DFT results

Formula; Symmetry; Case; observed; Functional; Remark; Result
Sb2Se2Te; R-3m, no. 166; nanosheet, 1-layer; -; PBE0@PBE; -; calculated band gap 1.87 eV
platinum(IV) sulfide (PtS2); P-3m1, no. 164; -; band gap 0.7 eV (powder, quoted from Hulliger); LDA+SOC; -; calculated band gap 0.00 eV
B2CSe; R3m, no. 160; nanosheet, 3-layer-thick film; -; PBE; -; calculated smallest direct gap 2.804 eV
Pb3Sn; P6_3/mmc, no. 194; (0001)-oriented surface, slab thickness = 8.5 Å; -; r2SCAN; -; density of states within about 0.2 eV of the Fermi level 0.888 states/eV per atom
TiGeO4; P-42_1m, no. 113; -; -; r2SCAN; -; calculated smallest direct gap 1.981 eV
Al8Se5S3; Pm, no. 6; tin substitutional on aluminum (site 7 of 8), site fraction 1/16; -; r2SCAN+rVV10; doubtful: it includes the strain energy of another functional's geometry; substitution energy 1.81 eV
Rb2Ca2Cl5Br; Cmmm, no. 65; -; -; LDA (VWN); -; calculated band gap 4.36 eV
TaWMo2; Fm-3m, no. 225; (110)-oriented surface, slab thickness = 6.7 Å; -; PBE; -; work function 4.86 eV
stannous sulfate (SnSO4); Pnma, no. 62; -; volume 13.87 Å³/atom (diffraction); LDA; -; volume 12.5 Å³ per atom
In3Ga3Se5Te; Cm; -; -; r2SCAN+rVV10; -; calculated smallest direct gap 0.949 eV
In3PAsSb; Cm; -; -; PET-MAD-S 1.6 (machine-learned potential); -; bulk modulus 54 GPa
infinite-layer CaCuO2; -; neutral copper vacancy, 32-site supercell; -; r2SCAN; -; density of states within about 0.4 eV of the Fermi level 0.159 states/eV per atom
IrCoGe2; P21; (001) surface, 4.8 Å film; -; PBE; -; calculated band gap 0.00 eV
zinc-blende ZnO; -; -; "ZnO (hexagonal, P63mc): Poisson's ratio 0.358 (polycrystal, 293 K); ZnO (wurtzite, P63mc): Young's modulus 124 GPa (Voigt average from measured single-crystal stiffnesses); ZnO (zincite, P63mc): shear modulus 46.3 GPa (298 K, isotropic average, constant electric field)"; PBEsol; -; "shear modulus (Hill average) 38.84 GPa; Young's modulus (Hill average) 107.0 GPa; elastic constant C11 169.8 GPa; elastic constant C12 133.0 GPa; elastic constant C44 63.63 GPa; Poisson's ratio (Hill average) 0.377"
Mg2HfSiAs4; I-4, no. 82; -; -; PBEsol; -; "lattice constant a 5.929 Å; lattice constant c 11.54 Å"
Sn2SbGaTe5; P3m1, no. 156; -; -; rev-vdW-DF2; -; density of states within about 0.4 eV of the Fermi level 0.420 states/eV per atom